First-principles data

[HISS] ordered Cd0.5Zn0.5Se in P6_3mc, hexagonal: computed Eg (direct) = 2.107 eV; vs experimental value: Cd0.5Zn0.5Se (alloy, F-43m): band gap = 2.1 eV (experimental value quoted from Adachi's 2009 compilation)
[MACE-MPA-0 (machine-learned potential)] Al2 Bi1 La1 O6 in R3, rhombohedral (remark: without LO-TO splitting): highest optical phonon frequency at Γ = 705 cm⁻¹
[r2SCAN] As1 Cs1 Zn1 in P-6m2, hexagonal: electron effective mass m* = 0.09 m_e
[HSEsol] C6 N4 in P2_1/c, monoclinic, at 1.5 GPa: computed Eg (direct) = 2.827 eV
[HSE06] CsKCd2SPo2 in Cm, +2.4% biaxial strain in the (001) plane: computed Eg (direct) = 1.653 eV, energy relative to the unstrained structure = 3.888 meV per atom, average in-plane stress (σxx + σyy)/2 (tensile > 0) = 0.670 GPa
[GFN1-xTB (tight binding)] Al1 As2 Ga5 P4 in P3m1, trigonal, -2% uniaxial strain along [11-20]: energy relative to the unstrained structure = 2.070 meV per atom, σ (uniaxial, tension positive) = -1.455 GPa
[PET-MAD-S 1.6 (machine-learned potential)] As2 In5 P2 Sb1 in R3m, rhombohedral: GH = 25.07 GPa, Young's modulus (Voigt–Reuss–Hill average) = 65.42 GPa, elastic tensor component C11 = 93.33 GPa, elastic tensor component C12 = 39.07 GPa, elastic tensor component C13 = 33.31 GPa, elastic tensor component C33 = 105.0 GPa
[PBEsol] β-SrCN2: lowest zone-center optical phonon frequency (negative if imaginary) = 202.9 cm⁻¹, κl,avg (300 K) = 9.423 W/m·K, phonon thermal conductivity perpendicular to the c-axis at 300 K = 9.074 W/m·K, c-axis lattice thermal conductivity at 300 K = 10.12 W/m·K, isotropic average of the lattice thermal conductivity tensor at 300 K in the absence of isotopic disorder = 9.458 W/m·K
[HSE06] Se4 Tl3 V1 in I-43m, cubic, +4.5% biaxial strain in the (111) plane, other dimensions held: computed Eg (direct) = 2.409 eV
[HSE06] wolframite InTaO4 in P2/c, monoclinic: computed band gap = 5.34 eV
[WC] Pt1 Ru3 in Pm-3m, cubic (remark: doubtful: it includes the strain energy of another functional's geometry): ΔE_mix vs. Fm-3m Pt and Fm-3m Ru = -31.61 meV per atom
[PBEsol] Zr5TiZn2In4 in I4/mmm: density of states within about 0.4 eV of the Fermi energy = 0.763 states/eV per atom, GH = 52.77 GPa, Young's modulus (Voigt–Reuss–Hill average) = 135.9 GPa, largest normal-mode wavenumber at the simulation cell's Brillouin-zone center = 233.7 cm⁻¹, excess enthalpy over a mechanical mixture of P4/mmm Zr3ZnIn2 and P4/mmm Ti3ZnIn2 = 6.578 meV per atom, Poisson's ratio νH in the Hill approximation = 0.288
[PBEsol] B1 Mg3 N3 in P4/mmm, tetragonal, at 8 GPa: atomic volume = 10.0 Å^3/atom; vs experimental value: B1 Mg3 N3 (P63/mmc) at ambient pressure: volume = 12.46 Å³/atom (diffraction)
[PBEsol] As2 Au1 Cs4 Cu1 in C2/m, monoclinic, +1.5% uniaxial strain along [100], other dimensions held: energy relative to the unstrained structure = 0.735 meV per atom, σ (uniaxial, tension positive) = 0.455 GPa
[MACE-MPA-0+D3(BJ) (machine-learned potential)] alpha-quartz GeO2, +6.75% shear strain between [1-100] and [11-20]: energy relative to the unstrained structure = 4.222 meV per atom, shear component of the stress tensor = 1.471 GPa
[MACE-MPA-0 (machine-learned potential)] La1 Pd2 Zr1 in P4/mmm, tetragonal: heat of formation = -0.66 eV per atom